Calculated properties

## tetragonal Ta2Nb2CN3 [I4/mmm, no. 139]
LDA results
remark: doubtful: it includes the strain energy of another functional's geometry
E_form: -1.13 eV/atom

## La2ScO2 [I4/mmm]
PBEsol results
remark: doubtful: a missing or small moment may come from starting with too little spin, or none
E_form: -2.03 eV/atom

## rhombohedral SnSi11 [R3, no. 146]
optB88-vdW results
remark: doubtful: it includes the strain energy of another functional's geometry
E_form: 0.07 eV/atom

## ScLuO3 [R3]
PBE results
E_form: -3.50 eV/atom

## orthorhombic TiPdSi2 [Pmn2_1, no. 31]
PBEsol results
E_form: -0.61 eV/atom

## cubic Cs2FeCdSi6N6 [Fm-3m, no. 225]
PBEsol results
remark: doubtful: it includes the strain energy of another functional's geometry
E_form: 0.44 eV/atom

## orthorhombic CsLuSeTe [Pmm2, no. 25]
PBE results
E_form: -1.26 eV/atom

## orthorhombic CsV3NbO9 [Pmn2_1, no. 31]
PBE+U results
E_form: -2.61 eV/atom

## rhombohedral TiSn3S8 [R-3m, no. 166]
SevenNet-0 (machine-learned potential) results
E_form: -0.62 eV/atom

## orthorhombic SnSi4Ge5 [Imm2, no. 44]
SCAN results
E_form: 0.06 eV/atom

## NbMoSe3S [P3m1]
r2SCAN+rVV10 results
remark: doubtful: it includes the strain energy of another functional's geometry
E_form: -0.91 eV/atom

## tetragonal Zr2CN [P4mm, no. 99]
PBE results
E_form: -1.38 eV/atom

## cubic AgO2 [Fd-3m, no. 227]
vdW-DF2 results
E_form: 0.26 eV/atom

## monoclinic MoPtSe4 [P2/m, no. 10]
PBE results
remark: doubtful: it includes the strain energy of another functional's geometry
E_form: -0.25 eV/atom

## monoclinic CSnO4 [C2, no. 5]
optB88-vdW results
E_form: -1.26 eV/atom

## trigonal PtIrAgCu [P3m1, no. 156]
LDA results
remark: doubtful: it includes the strain energy of another functional's geometry
E_form: 0.21 eV/atom

## tetragonal zirconium oxide
PBEsol results
E_form: -3.54 eV/atom
experimental value: ZrO2 (baddeleyite, P21/c): formation enthalpy = -1097.5 kJ/mol (298.15 K)

## cubic K2SnBr6 [Fm-3m]
PBEsol results
remark: doubtful: it includes the strain energy of another functional's geometry
E_form: -1.45 eV/atom
experimental value: K2SnBr6 (P21/c): formation enthalpy = -1214 kJ/mol (at 298 K, by solution calorimetry)

## trigonal Al4Se3S [P3m1, no. 156]
r2SCAN+D3(BJ) results
E_form: -0.87 eV/atom

## monoclinic Ga5Al3P4As4 [Cm, no. 8]
r²SCAN results
E_form: -0.56 eV/atom

## trigonal TaSiC2 [P3m1, no. 156], 12% unlike-species pairs, P3m1 ordering
RPBE results
remark: doubtful: it includes the strain energy of another functional's geometry
E_form: -0.07 eV/atom

## orthorhombic TlNbS3 [Pnma, no. 62]
r²SCAN results
E_form: -0.93 eV/atom

## In3GaSe4 [P3m1]
PET-OMat-S+D3(BJ) (machine-learned potential) results
E_form: -0.49 eV/atom

## orthorhombic Cd3Ga8 [Immm, no. 71]
r²SCAN results
E_form: 0.11 eV/atom